Relaxed structures from a DFT study of Rh on Hf's site in HfS2 (P-3m1)

They can include metastable forms and reference structures, such as a clean host or a free molecule. Learned potentials proposed many of the starting structures, and made any amorphous part.

A periodic cell (Hf17RhS36, charge -1), relaxed in r2SCAN+rVV10:
54
Lattice="10.8913 0 0 5.4457 9.4321 0 0 0 11.7602" pbc="T T T"
Rh 0.002 0.005 0.001
Hf 7.347 0.002 -0.001
Hf 9.108 3.109 0.001
Hf 3.68 6.34 0.001
Hf 10.909 6.299 0.042
Hf 9.003 9.419 0
S 10.887 2.012 1.406
S 3.628 2.089 1.421
S 7.261 2.101 1.423
S 5.455 5.236 1.428
S 9.075 5.238 1.434
S 12.72 5.232 1.427
S 7.178 8.418 1.404
S 10.895 8.401 1.423
S 14.61 8.43 1.416
S 1.817 1.049 4.45
S 9.076 1.05 4.449
S 10.893 4.189 4.442
S 9.074 7.339 4.444
S 12.712 7.338 4.441
S 5.448 1.054 4.452
S 3.634 4.191 4.452
S 7.259 4.189 4.452
S 5.447 7.336 4.45
Hf 0 0.001 5.88
Hf 3.63 0.001 5.881
Hf 7.264 0 5.88
Hf 1.815 3.143 5.88
Hf 5.445 3.145 5.89
Hf 9.078 3.143 5.88
Hf 3.633 6.29 5.881
Hf 7.26 6.288 5.88
Hf 10.894 6.288 5.871
S 3.628 2.095 7.319
S 7.264 2.094 7.318
S 10.892 2.097 7.311
S 5.445 5.243 7.32
S 9.08 5.242 7.308
S 12.705 5.241 7.309
S 7.262 8.383 7.309
S 10.892 8.38 7.309
S 14.522 8.383 7.311
S 1.738 1.004 10.347
S 5.45 1.031 10.34
S 3.623 4.204 10.332
S 7.269 4.198 10.328
S 10.895 4.2 10.33
S 9.084 7.328 10.329
S 12.715 7.337 10.334
S 9.162 1.016 10.352
S 5.461 7.427 10.361
Hf 5.439 3.135 11.719
Hf 12.67 3.091 11.757
Hf 7.25 6.321 11.758

A periodic cell (Hf17RhS36, charge +1), relaxed in r2SCAN+rVV10:
54
Lattice="10.8913 0 0 5.4457 9.4321 0 0 0 11.7602" pbc="T T T"
Hf 5.509 3.133 0.049
Hf 7.237 6.339 0.022
Hf 3.715 6.417 0.005
Hf 9.126 9.424 0.246
S 11.162 1.745 0.887
S 9.105 5.126 1.336
S 7.42 2.12 1.38
S 5.462 5.246 1.444
S 3.658 2.202 1.478
S 12.686 5.306 1.469
S 7.083 8.316 1.455
S 14.456 8.328 1.537
S 10.894 8.363 1.526
S 1.821 1.058 4.441
S 5.454 1.065 4.448
S 9.092 1.062 4.434
S 10.9 4.188 4.43
S 9.071 7.346 4.445
S 12.723 7.344 4.434
S 3.643 4.196 4.452
S 7.263 4.198 4.458
S 5.456 7.341 4.458
Hf 0.007 0.01 5.88
Hf 3.639 0.014 5.88
Hf 7.271 0.009 5.874
Hf 1.825 3.153 5.878
Hf 5.449 3.151 5.893
Hf 9.084 3.152 5.88
Hf 3.64 6.295 5.88
Hf 7.265 6.297 5.889
Hf 10.9 6.293 5.861
S 3.63 2.1 7.331
S 7.274 2.096 7.318
S 10.903 2.104 7.317
S 5.45 5.249 7.326
S 12.708 5.249 7.305
S 9.092 5.251 7.309
S 7.27 8.402 7.323
S 10.901 8.386 7.3
S 14.525 8.39 7.303
S 7.238 4.178 10.233
S 5.445 7.23 10.23
S 9.111 0.875 10.302
S 3.73 4.206 10.282
S 10.973 4.277 10.274
S 12.72 7.343 10.328
S 5.347 1.012 10.427
S 9.037 7.477 10.384
S 1.382 1.105 10.85
Hf 9.04 3.178 11.507
Hf 1.998 3.458 11.733
Hf 10.855 6.337 11.722
Hf 12.786 9.43 11.741
Rh 5.226 9.035 11.759

A periodic cell (Hf17RhS36, charge +1, atomic moments summing to 1.5 μB), relaxed in r2SCAN+rVV10:
54
Lattice="10.8913 0 0 5.4457 9.4321 0 0 0 11.7602" pbc="T T T"
Rh 0.009 0.007 0.016
Hf 3.593 0 0.007
Hf 3.663 6.327 0.019
Hf 7.251 6.316 0.023
Hf 10.902 6.302 0.036
S 10.887 1.991 1.399
S 3.624 2.099 1.431
S 7.277 2.102 1.425
S 5.451 5.223 1.433
S 9.074 5.232 1.439
S 12.715 5.231 1.437
S 7.175 8.434 1.405
S 10.899 8.403 1.438
S 14.607 8.437 1.413
S 1.813 1.048 4.437
S 9.077 1.044 4.441
S 5.451 1.055 4.448
S 3.632 4.191 4.443
S 7.257 4.185 4.449
S 10.896 4.183 4.429
S 5.443 7.336 4.444
S 9.073 7.337 4.44
S 12.719 7.336 4.433
Hf 3.631 0.006 5.875
Hf 1.818 3.146 5.876
Hf 5.439 3.147 5.889
Hf 9.083 3.143 5.875
Hf 3.632 6.283 5.878
Hf 7.253 6.285 5.878
Hf 10.899 6.284 5.863
Hf 5.446 9.431 5.878
Hf 12.708 9.426 5.878
S 3.622 2.094 7.321
S 7.264 2.093 7.313
S 10.896 2.095 7.309
S 5.442 5.246 7.326
S 9.081 5.244 7.303
S 12.706 5.239 7.31
S 7.263 8.385 7.311
S 10.888 8.376 7.304
S 14.524 8.381 7.315
S 5.45 1.032 10.328
S 3.63 4.202 10.327
S 7.27 4.203 10.324
S 10.896 4.212 10.332
S 9.071 7.334 10.339
S 12.719 7.335 10.338
S 1.74 0.997 10.358
S 9.177 1 10.364
S 5.457 7.448 10.372
Hf 1.796 3.109 11.744
Hf 5.442 3.132 11.733
Hf 9.093 3.122 11.737
Hf 7.311 0.002 11.758

A periodic cell (Hf17RhS36, atomic moments summing to 0.8 μB), relaxed in r2SCAN+rVV10:
54
Lattice="10.8913 0 0 5.4457 9.4321 0 0 0 11.7602" pbc="T T T"
Rh 0.003 0.001 -0.001
Hf 3.659 6.328 0.019
Hf 7.254 6.32 0.016
Hf 10.911 6.306 0.035
Hf 12.769 9.425 0.002
S 10.892 1.993 1.391
S 3.623 2.094 1.429
S 7.267 2.101 1.414
S 5.451 5.229 1.429
S 9.08 5.232 1.432
S 12.711 5.226 1.433
S 7.174 8.432 1.407
S 10.892 8.401 1.432
S 14.603 8.433 1.413
S 1.819 1.049 4.447
S 5.449 1.057 4.447
S 7.256 4.189 4.446
S 10.89 4.189 4.437
S 9.074 7.338 4.438
S 12.713 7.341 4.444
S 9.071 1.051 4.452
S 3.64 4.19 4.45
S 5.448 7.332 4.454
Hf 0 0.001 5.88
Hf 7.257 0.003 5.883
Hf 5.451 3.143 5.891
Hf 9.073 3.149 5.88
Hf 12.707 3.15 5.879
Hf 3.631 6.283 5.882
Hf 7.266 6.283 5.881
Hf 10.89 6.29 5.87
Hf 9.084 9.43 5.878
S 3.626 2.093 7.316
S 7.266 2.095 7.323
S 10.892 2.102 7.307
S 5.448 5.244 7.324
S 9.084 5.243 7.313
S 12.7 5.243 7.311
S 7.267 8.382 7.306
S 10.892 8.376 7.313
S 14.52 8.383 7.315
S 1.744 0.997 10.347
S 5.454 1.033 10.331
S 3.63 4.209 10.325
S 7.266 4.201 10.329
S 10.898 4.208 10.332
S 9.077 7.33 10.34
S 12.721 7.333 10.329
S 9.169 1.002 10.352
S 5.456 7.44 10.371
Hf 1.798 3.101 11.74
Hf 5.433 3.131 11.724
Hf 9.1 3.111 11.745
Hf 3.58 0 11.757

A periodic cell (Hf35RhS72, charge -1), relaxed in r2SCAN+rVV10:
108
Lattice="10.8913 -6.2881 -5.8801 0 12.5762 -5.8801 10.8913 6.2881 5.8801" pbc="T T T"
S 10.896 -2.117 -7.313
S 9.086 1.038 -7.307
S 12.707 1.038 -7.309
S 7.269 4.194 -7.309
S 10.896 4.191 -7.308
S 14.522 4.194 -7.308
S 5.446 7.344 -7.309
S 9.08 7.335 -7.309
S 12.711 7.335 -7.308
S 16.347 7.345 -7.308
S 3.617 10.489 -7.313
S 7.254 10.479 -7.309
S 10.896 10.473 -7.308
S 14.538 10.478 -7.309
S 18.176 10.491 -7.315
Hf 9.128 -3.226 -5.879
Hf 7.282 -0.032 -5.88
Hf 10.897 -0.029 -5.868
Hf 5.45 3.142 -5.88
Hf 9.084 3.135 -5.877
Hf 12.707 3.133 -5.877
Hf 3.619 6.316 -5.881
Hf 7.26 6.295 -5.878
Hf 10.896 6.287 -5.878
Hf 14.533 6.296 -5.877
Hf 5.426 9.445 -5.869
Hf 9.069 9.432 -5.877
Hf 12.723 9.431 -5.877
Hf 16.37 9.448 -5.868
Hf 1.772 9.509 -5.881
S 10.895 -4.289 -4.456
S 9.088 -1.075 -4.452
S 12.703 -1.077 -4.452
S 7.267 2.088 -4.455
S 14.524 2.087 -4.456
S 5.445 5.243 -4.455
S 12.712 5.237 -4.451
S 16.348 5.244 -4.457
S 3.616 8.401 -4.453
S 10.896 8.385 -4.451
S 18.178 8.403 -4.452
S 5.419 11.534 -4.453
S 9.072 11.528 -4.457
S 12.719 11.528 -4.457
S 16.371 11.534 -4.452
S 1.732 11.573 -4.458
S 20.059 11.573 -4.457
S 10.895 2.088 -4.447
S 9.079 5.238 -4.45
S 7.258 8.385 -4.446
S 14.537 8.387 -4.447
S 1.732 1 -1.424
S 5.42 1.04 -1.429
S 9.072 1.045 -1.424
S 12.719 1.045 -1.424
S 16.372 1.039 -1.428
S 20.057 1.001 -1.423
S 3.615 4.17 -1.428
S 7.254 4.185 -1.434
S 10.895 4.189 -1.43
S 14.536 4.187 -1.434
S 18.176 4.173 -1.428
S 5.445 7.329 -1.425
S 9.078 7.336 -1.431
S 12.712 7.335 -1.431
S 16.346 7.33 -1.426
S 7.268 10.486 -1.425
S 10.897 10.488 -1.433
S 14.524 10.486 -1.426
S 9.089 13.65 -1.43
S 12.704 13.648 -1.429
S 10.897 16.863 -1.424
Rh 0.003 -0.001 -0.001
Hf 3.531 -0.001 0
Hf 7.226 -0.001 -0.001
Hf 10.896 -0.001 0
Hf 14.566 -0.003 -0.001
Hf 18.26 -0.001 0
Hf 1.77 3.058 0.001
Hf 5.422 3.125 -0.012
Hf 9.068 3.142 -0.004
Hf 12.722 3.141 -0.004
Hf 16.369 3.125 -0.012
Hf 3.617 6.253 0
Hf 7.258 6.276 -0.004
Hf 10.895 6.286 -0.003
Hf 14.532 6.278 -0.003
Hf 5.45 9.43 -0.001
Hf 9.084 9.439 -0.004
Hf 12.708 9.438 -0.003
Hf 7.284 12.608 0
Hf 10.895 12.605 -0.012
Hf 9.131 15.802 -0.002
S 3.616 2.083 1.435
S 7.254 2.094 1.428
S 10.895 2.101 1.427
S 14.538 2.094 1.427
S 18.175 2.083 1.435
S 5.444 5.227 1.428
S 9.08 5.238 1.428
S 12.711 5.238 1.427
S 16.346 5.228 1.427
S 7.27 8.378 1.427
S 10.896 8.382 1.427
S 14.522 8.379 1.428
S 9.086 11.535 1.427
S 12.705 11.535 1.426
S 10.895 14.689 1.435

A periodic cell (Hf35RhS72, atomic moments summing to 0.7 μB), relaxed in r2SCAN+rVV10:
108
Lattice="10.8913 -6.2881 -5.8801 0 12.5762 -5.8801 10.8913 6.2881 5.8801" pbc="T T T"
S 10.894 -2.115 -7.319
S 9.086 1.037 -7.312
S 12.703 1.037 -7.314
S 7.269 4.192 -7.31
S 10.895 4.188 -7.31
S 14.52 4.19 -7.31
S 5.442 7.345 -7.308
S 9.079 7.337 -7.309
S 12.709 7.335 -7.308
S 16.347 7.343 -7.307
S 3.616 10.489 -7.316
S 7.252 10.48 -7.312
S 10.892 10.475 -7.312
S 14.536 10.48 -7.309
S 18.174 10.488 -7.315
Hf 7.284 -0.032 -5.88
Hf 10.895 -0.031 -5.871
Hf 5.449 3.143 -5.88
Hf 9.084 3.131 -5.879
Hf 12.706 3.13 -5.879
Hf 3.613 6.318 -5.88
Hf 7.257 6.295 -5.878
Hf 10.893 6.285 -5.878
Hf 14.531 6.292 -5.878
Hf 5.422 9.45 -5.87
Hf 9.067 9.435 -5.878
Hf 12.719 9.435 -5.878
Hf 16.368 9.449 -5.87
Hf 1.772 9.514 -5.877
Hf 7.225 12.574 -5.88
S 10.893 -4.292 -4.459
S 9.089 -1.073 -4.451
S 12.7 -1.076 -4.451
S 7.267 2.087 -4.454
S 14.523 2.087 -4.453
S 5.442 5.245 -4.454
S 16.348 5.245 -4.454
S 10.892 8.385 -4.45
S 9.072 11.531 -4.453
S 12.717 11.532 -4.454
S 16.369 11.537 -4.451
S 1.732 11.576 -4.456
S 20.058 11.577 -4.455
S 10.895 2.085 -4.445
S 9.076 5.235 -4.449
S 12.71 5.234 -4.45
S 3.616 8.402 -4.45
S 7.256 8.387 -4.446
S 14.532 8.387 -4.448
S 18.175 8.403 -4.45
S 5.419 11.536 -4.45
S 1.731 0.998 -1.427
S 5.42 1.037 -1.43
S 9.071 1.042 -1.426
S 12.717 1.044 -1.427
S 16.369 1.038 -1.431
S 20.056 0.999 -1.426
S 3.614 4.172 -1.431
S 7.256 4.187 -1.432
S 10.896 4.189 -1.429
S 14.533 4.187 -1.433
S 18.173 4.172 -1.431
S 5.441 7.329 -1.426
S 9.078 7.34 -1.43
S 12.712 7.339 -1.431
S 16.346 7.329 -1.426
S 7.266 10.487 -1.427
S 10.894 10.49 -1.435
S 14.522 10.487 -1.426
S 12.7 13.647 -1.43
S 9.088 13.65 -1.43
S 10.895 16.867 -1.422
Rh 0.003 -0.001 -0.001
Hf 3.532 0 0
Hf 10.894 -0.001 0
Hf 14.564 0 0
Hf 18.258 -0.002 0
Hf 1.77 3.058 -0.004
Hf 5.42 3.124 -0.011
Hf 9.069 3.139 -0.003
Hf 12.722 3.139 -0.002
Hf 16.368 3.124 -0.01
Hf 20.017 3.06 -0.004
Hf 3.612 6.256 0
Hf 7.257 6.281 -0.002
Hf 10.895 6.289 -0.003
Hf 14.532 6.279 -0.002
Hf 5.449 9.431 0
Hf 9.083 9.444 -0.001
Hf 12.705 9.443 -0.001
Hf 7.286 12.606 0
Hf 10.893 12.606 -0.01
Hf 9.128 15.804 0.004
S 3.615 2.086 1.435
S 7.252 2.094 1.429
S 10.896 2.099 1.432
S 14.537 2.095 1.431
S 18.174 2.084 1.436
S 5.441 5.23 1.427
S 9.08 5.239 1.427
S 12.71 5.238 1.429
S 16.346 5.229 1.428
S 7.269 8.383 1.43
S 10.894 8.386 1.43
S 14.52 8.382 1.43
S 9.086 11.538 1.434
S 12.702 11.538 1.432
S 10.894 14.689 1.439

A periodic cell (Hf17RhS36, charge +1), relaxed in HSE06:
54
Lattice="10.8913 0 0 5.4457 9.4321 0 0 0 11.7602" pbc="T T T"
Rh 0.01 0.005 0.012
Hf 3.649 6.322 0.035
Hf 7.245 6.314 0.006
Hf 10.902 6.298 0.024
Hf 12.747 9.428 0.026
S 10.901 1.971 1.382
S 3.622 2.094 1.424
S 7.276 2.106 1.431
S 5.46 5.231 1.439
S 9.07 5.233 1.433
S 12.706 5.225 1.435
S 10.882 8.398 1.436
S 14.621 8.44 1.414
S 7.157 8.456 1.383
S 1.815 1.044 4.435
S 9.076 1.045 4.444
S 5.45 1.052 4.446
S 3.637 4.19 4.449
S 7.258 4.188 4.446
S 10.891 4.185 4.431
S 5.447 7.335 4.444
S 9.072 7.337 4.431
S 12.715 7.34 4.437
Hf 7.262 -0.001 5.882
Hf 1.815 3.143 5.876
Hf 5.447 3.143 5.892
Hf 9.078 3.143 5.878
Hf 3.633 6.288 5.881
Hf 7.261 6.287 5.878
Hf 10.892 6.288 5.864
Hf 5.447 9.431 5.88
Hf 9.077 9.43 5.875
S 3.624 2.09 7.319
S 7.267 2.094 7.325
S 10.892 2.095 7.313
S 5.448 5.246 7.325
S 9.081 5.243 7.31
S 12.701 5.241 7.308
S 7.263 8.385 7.313
S 10.889 8.378 7.31
S 14.524 8.386 7.322
S 5.465 1.037 10.327
S 3.64 4.21 10.329
S 7.274 4.2 10.325
S 10.888 4.205 10.322
S 9.071 7.33 10.329
S 12.723 7.34 10.341
S 1.725 0.995 10.355
S 9.193 0.976 10.381
S 5.442 7.466 10.382
Hf 3.603 0.007 11.736
Hf 1.808 3.116 11.728
Hf 5.442 3.136 11.742
Hf 9.099 3.121 11.748

A periodic cell (Hf17RhS36, charge -1), relaxed in HSE06:
54
Lattice="10.8913 0 0 5.4457 9.4321 0 0 0 11.7602" pbc="T T T"
Rh 0.003 0.002 0.001
Hf 7.348 0.003 0
Hf 9.11 3.107 0
Hf 3.682 6.344 0.002
Hf 7.246 6.325 -0.001
Hf 10.906 6.3 0.045
Hf 9.001 9.419 -0.001
S 10.887 1.997 1.395
S 3.629 2.092 1.418
S 7.26 2.103 1.419
S 5.456 5.234 1.427
S 9.077 5.237 1.431
S 12.722 5.232 1.421
S 7.168 8.424 1.395
S 10.895 8.405 1.421
S 14.621 8.434 1.405
S 9.075 1.05 4.45
S 10.893 4.189 4.443
S 9.074 7.338 4.448
S 12.712 7.337 4.443
S 1.817 1.05 4.452
S 5.449 1.055 4.453
S 3.634 4.191 4.452
S 7.26 4.188 4.451
S 5.446 7.336 4.452
Hf 3.632 0.003 5.881
Hf 7.264 -0.001 5.879
Hf 10.89 0.001 5.88
Hf 1.816 3.144 5.88
Hf 5.445 3.147 5.889
Hf 9.078 3.144 5.88
Hf 3.633 6.288 5.881
Hf 7.259 6.285 5.88
Hf 10.896 6.287 5.871
S 3.629 2.097 7.317
S 7.264 2.094 7.314
S 10.893 2.098 7.309
S 5.445 5.243 7.319
S 9.081 5.242 7.307
S 12.706 5.241 7.309
S 7.262 8.383 7.306
S 10.893 8.379 7.307
S 14.522 8.382 7.31
S 5.45 1.029 10.344
S 3.617 4.205 10.336
S 7.27 4.196 10.331
S 10.894 4.206 10.332
S 9.085 7.327 10.331
S 12.714 7.333 10.339
S 1.726 0.996 10.358
S 9.174 1.009 10.364
S 5.461 7.439 10.37
Hf 5.437 3.139 11.715
Hf 12.667 3.088 11.757

A periodic cell (Hf17RhS36, net moment 1 μB), relaxed in HSE06 with forces of up to 0.11 eV/Å left:
54
Lattice="10.8913 0 0 5.4457 9.4321 0 0 0 11.7602" pbc="T T T"
Rh 0.021 0.012 0.034
Hf 7.243 6.324 -0.001
Hf 10.905 6.295 0.028
Hf 14.542 6.333 0.036
Hf 12.765 9.426 0.028
S 10.9 1.98 1.38
S 3.619 2.087 1.419
S 7.273 2.105 1.421
S 5.461 5.236 1.427
S 9.067 5.225 1.417
S 12.71 5.221 1.428
S 7.166 8.444 1.389
S 10.885 8.399 1.423
S 14.619 8.439 1.425
S 1.81 1.044 4.437
S 9.079 1.046 4.449
S 10.892 4.185 4.439
S 5.448 7.338 4.449
S 9.071 7.338 4.438
S 12.715 7.34 4.444
S 5.449 1.052 4.455
S 3.636 4.191 4.456
S 7.26 4.191 4.456
Hf 0.001 -0.001 5.88
Hf 7.267 0.002 5.881
Hf 1.814 3.139 5.876
Hf 5.448 3.143 5.892
Hf 9.079 3.139 5.879
Hf 3.636 6.291 5.881
Hf 7.26 6.292 5.881
Hf 10.891 6.288 5.864
Hf 9.072 9.431 5.875
S 3.625 2.09 7.313
S 7.267 2.094 7.319
S 10.895 2.094 7.309
S 5.449 5.244 7.319
S 9.08 5.241 7.303
S 12.704 5.239 7.299
S 7.263 8.387 7.309
S 10.89 8.381 7.3
S 14.526 8.386 7.315
S 5.465 1.033 10.341
S 3.638 4.215 10.336
S 7.269 4.201 10.331
S 10.89 4.199 10.327
S 9.076 7.328 10.335
S 12.721 7.342 10.347
S 1.732 0.997 10.361
S 9.192 0.972 10.374
S 5.44 7.463 10.389
Hf 3.596 0.003 11.733
Hf 1.81 3.114 11.724
Hf 5.436 3.135 11.741
Hf 9.095 3.109 11.736

A periodic cell (Hf17RhS36, charge +1), relaxed in HSE06:
54
Lattice="10.8913 0 0 5.4457 9.4321 0 0 0 11.7602" pbc="T T T"
Hf 7.24 6.324 0.019
Hf 3.717 6.419 0.004
Hf 5.509 3.132 0.053
Hf 9.111 9.42 0.256
S 11.17 1.729 0.879
S 9.103 5.119 1.333
S 7.42 2.118 1.38
S 5.46 5.245 1.447
S 7.068 8.32 1.438
S 3.648 2.204 1.479
S 12.693 5.311 1.468
S 14.468 8.333 1.529
S 10.898 8.361 1.526
S 1.825 1.058 4.44
S 5.453 1.065 4.445
S 9.092 1.063 4.434
S 10.898 4.194 4.431
S 9.071 7.344 4.437
S 12.722 7.345 4.434
S 3.646 4.198 4.453
S 7.267 4.204 4.453
S 5.46 7.341 4.453
Hf 0.009 0.008 5.88
Hf 3.642 0.006 5.878
Hf 7.271 0.009 5.873
Hf 1.823 3.155 5.879
Hf 5.458 3.153 5.893
Hf 9.082 3.155 5.881
Hf 3.642 6.3 5.88
Hf 7.269 6.299 5.889
Hf 10.897 6.3 5.862
S 3.634 2.099 7.326
S 7.276 2.094 7.322
S 10.901 2.104 7.319
S 5.452 5.252 7.325
S 9.094 5.253 7.314
S 12.708 5.255 7.305
S 7.271 8.402 7.326
S 10.904 8.389 7.307
S 14.526 8.395 7.308
S 7.231 4.177 10.231
S 5.443 7.245 10.237
S 9.121 0.866 10.314
S 3.733 4.21 10.281
S 10.975 4.269 10.276
S 12.718 7.341 10.325
S 5.34 1.009 10.431
S 9.036 7.477 10.386
S 1.366 1.104 10.858
Hf 9.041 3.165 11.498
Hf 2.002 3.464 11.734
Hf 10.854 6.335 11.721
Hf 12.771 9.426 11.743
Rh 5.228 9.043 11.758

A periodic cell (Hf17RhS36, charge +1, net moment 2 μB), relaxed in DD-RSH-CAM:
54
Lattice="10.8913 0 0 5.4457 9.4321 0 0 0 11.7602" pbc="T T T"
Rh 0.006 0.005 0.009
Hf 7.316 0.007 0.004
Hf 3.669 6.334 0.009
Hf 7.255 6.304 0.006
Hf 10.908 6.301 0.044
S 10.877 1.985 1.386
S 3.628 2.092 1.43
S 7.257 2.108 1.433
S 5.452 5.218 1.433
S 12.726 5.231 1.444
S 7.163 8.425 1.382
S 10.894 8.411 1.446
S 14.622 8.444 1.404
S 9.074 5.241 1.451
S 1.815 1.044 4.437
S 9.077 1.048 4.438
S 5.448 1.051 4.443
S 3.635 4.188 4.446
S 7.26 4.188 4.443
S 10.891 4.183 4.431
S 5.449 7.337 4.438
S 9.073 7.338 4.428
S 12.712 7.339 4.432
Hf 7.262 -0.001 5.879
Hf 1.815 3.141 5.879
Hf 5.448 3.142 5.891
Hf 9.078 3.143 5.88
Hf 3.633 6.29 5.878
Hf 7.261 6.287 5.876
Hf 10.892 6.288 5.864
Hf 5.447 9.431 5.88
Hf 9.077 9.43 5.876
S 3.628 2.09 7.324
S 7.266 2.092 7.327
S 10.891 2.094 7.32
S 5.449 5.247 7.324
S 9.08 5.243 7.313
S 12.703 5.243 7.31
S 7.263 8.383 7.319
S 10.892 8.378 7.313
S 14.523 8.386 7.32
S 5.453 1.024 10.316
S 3.618 4.203 10.32
S 7.271 4.193 10.31
S 10.895 4.216 10.33
S 9.089 7.325 10.329
S 12.718 7.341 10.335
S 1.723 0.991 10.364
S 9.186 1.009 10.383
S 5.468 7.452 10.38
Hf 5.437 3.134 11.721
Hf 9.089 3.132 11.753
Hf 12.68 3.104 11.755
Hf 9.033 9.427 11.758

A periodic cell (Hf17RhS36, charge -1), relaxed in DD-RSH-CAM:
54
Lattice="10.8913 0 0 5.4457 9.4321 0 0 0 11.7602" pbc="T T T"
Rh 0.004 0.001 0.001
Hf 7.345 0.002 0
Hf 9.109 3.107 0
Hf 3.68 6.342 0.002
Hf 7.247 6.325 -0.001
Hf 10.905 6.3 0.047
Hf 9.003 9.419 -0.001
S 10.888 1.994 1.393
S 3.631 2.093 1.42
S 7.258 2.104 1.421
S 5.456 5.233 1.429
S 9.075 5.237 1.436
S 12.723 5.232 1.426
S 7.167 8.426 1.394
S 10.895 8.406 1.427
S 14.623 8.435 1.403
S 1.816 1.049 4.448
S 9.075 1.05 4.446
S 5.45 1.055 4.449
S 3.634 4.191 4.448
S 7.259 4.188 4.448
S 10.893 4.189 4.441
S 5.446 7.337 4.447
S 9.074 7.338 4.445
S 12.712 7.337 4.44
Hf 3.632 0.004 5.881
Hf 7.264 -0.001 5.879
Hf 10.89 0.002 5.88
Hf 1.817 3.144 5.88
Hf 5.445 3.147 5.889
Hf 9.078 3.143 5.88
Hf 3.633 6.289 5.88
Hf 7.258 6.285 5.88
Hf 10.897 6.287 5.872
S 3.63 2.097 7.321
S 7.263 2.094 7.318
S 10.894 2.098 7.313
S 5.444 5.243 7.322
S 9.081 5.242 7.31
S 12.707 5.241 7.313
S 7.263 8.383 7.309
S 10.893 8.38 7.31
S 14.522 8.382 7.313
S 5.45 1.028 10.339
S 3.616 4.205 10.33
S 7.271 4.197 10.326
S 10.894 4.208 10.331
S 9.087 7.326 10.329
S 12.712 7.332 10.337
S 1.725 0.995 10.36
S 9.176 1.006 10.367
S 5.46 7.441 10.371
Hf 5.437 3.139 11.712
Hf 12.668 3.089 11.757

A periodic cell (Hf17RhS36, net moment 1 μB), relaxed in DD-RSH-CAM:
54
Lattice="10.8913 0 0 5.4457 9.4321 0 0 0 11.7602" pbc="T T T"
Hf 7.324 0.005 0.011
Hf 3.669 6.334 0.011
Hf 7.25 6.317 0.001
Hf 10.904 6.301 0.039
Rh 5.453 9.431 0.01
S 10.884 1.986 1.378
S 3.624 2.092 1.427
S 7.263 2.109 1.433
S 5.456 5.227 1.435
S 9.077 5.239 1.443
S 12.719 5.229 1.436
S 7.171 8.425 1.391
S 10.892 8.404 1.44
S 14.625 8.441 1.403
S 1.815 1.046 4.438
S 9.08 1.048 4.44
S 5.446 1.053 4.447
S 3.636 4.188 4.449
S 7.259 4.19 4.447
S 10.893 4.184 4.432
S 5.448 7.336 4.441
S 9.071 7.338 4.431
S 12.713 7.339 4.433
Hf 0.002 -0.001 5.88
Hf 7.264 0.002 5.877
Hf 1.815 3.141 5.878
Hf 5.45 3.143 5.893
Hf 9.077 3.142 5.878
Hf 3.634 6.29 5.879
Hf 7.263 6.289 5.88
Hf 10.89 6.288 5.862
Hf 9.076 9.43 5.878
S 3.627 2.091 7.322
S 7.268 2.092 7.324
S 10.892 2.095 7.318
S 5.448 5.246 7.324
S 9.082 5.242 7.31
S 12.703 5.243 7.308
S 7.262 8.384 7.317
S 10.894 8.379 7.308
S 14.523 8.385 7.318
S 5.457 1.029 10.328
S 3.627 4.204 10.326
S 7.27 4.194 10.318
S 10.893 4.21 10.327
S 9.088 7.326 10.329
S 12.721 7.341 10.338
S 1.722 0.989 10.37
S 9.177 1.008 10.377
S 5.463 7.44 10.377
Hf 5.442 3.135 11.729
Hf 12.681 3.105 11.75
Hf 9.095 3.123 11.755
Hf 9.028 9.427 11.753

A periodic cell (Hf17RhS36, charge +1), relaxed in DD-RSH-CAM:
54
Lattice="10.8913 0 0 5.4457 9.4321 0 0 0 11.7602" pbc="T T T"
Hf 7.245 6.319 0.021
Hf 3.716 6.416 0.005
Hf 5.509 3.131 0.054
Hf 9.106 9.42 0.262
S 11.172 1.731 0.879
S 9.105 5.114 1.334
S 7.421 2.117 1.38
S 7.064 8.321 1.438
S 3.648 2.205 1.485
S 5.46 5.243 1.45
S 12.692 5.31 1.47
S 14.473 8.337 1.523
S 10.9 8.36 1.53
S 1.825 1.058 4.438
S 5.453 1.066 4.443
S 9.092 1.063 4.431
S 3.646 4.197 4.45
S 10.898 4.193 4.428
S 9.071 7.345 4.435
S 12.721 7.345 4.432
S 7.266 4.203 4.45
S 5.46 7.341 4.45
Hf 0.009 0.008 5.88
Hf 3.642 0.007 5.878
Hf 7.271 0.009 5.873
Hf 1.824 3.155 5.879
Hf 5.457 3.153 5.893
Hf 9.083 3.155 5.881
Hf 3.642 6.3 5.88
Hf 7.269 6.298 5.889
Hf 10.898 6.3 5.862
S 3.634 2.099 7.329
S 7.277 2.095 7.324
S 10.901 2.105 7.322
S 5.452 5.252 7.328
S 9.094 5.253 7.317
S 12.708 5.255 7.308
S 7.271 8.402 7.329
S 10.904 8.389 7.309
S 14.526 8.395 7.31
S 7.23 4.178 10.229
S 5.444 7.25 10.243
S 9.123 0.864 10.312
S 3.733 4.209 10.279
S 10.976 4.271 10.27
S 12.717 7.339 10.322
S 5.334 1.007 10.43
S 9.034 7.477 10.386
S 1.367 1.106 10.858
Hf 9.044 3.159 11.492
Hf 2 3.462 11.732
Hf 10.853 6.336 11.721
Hf 12.765 9.427 11.74
Rh 5.233 9.053 11.758
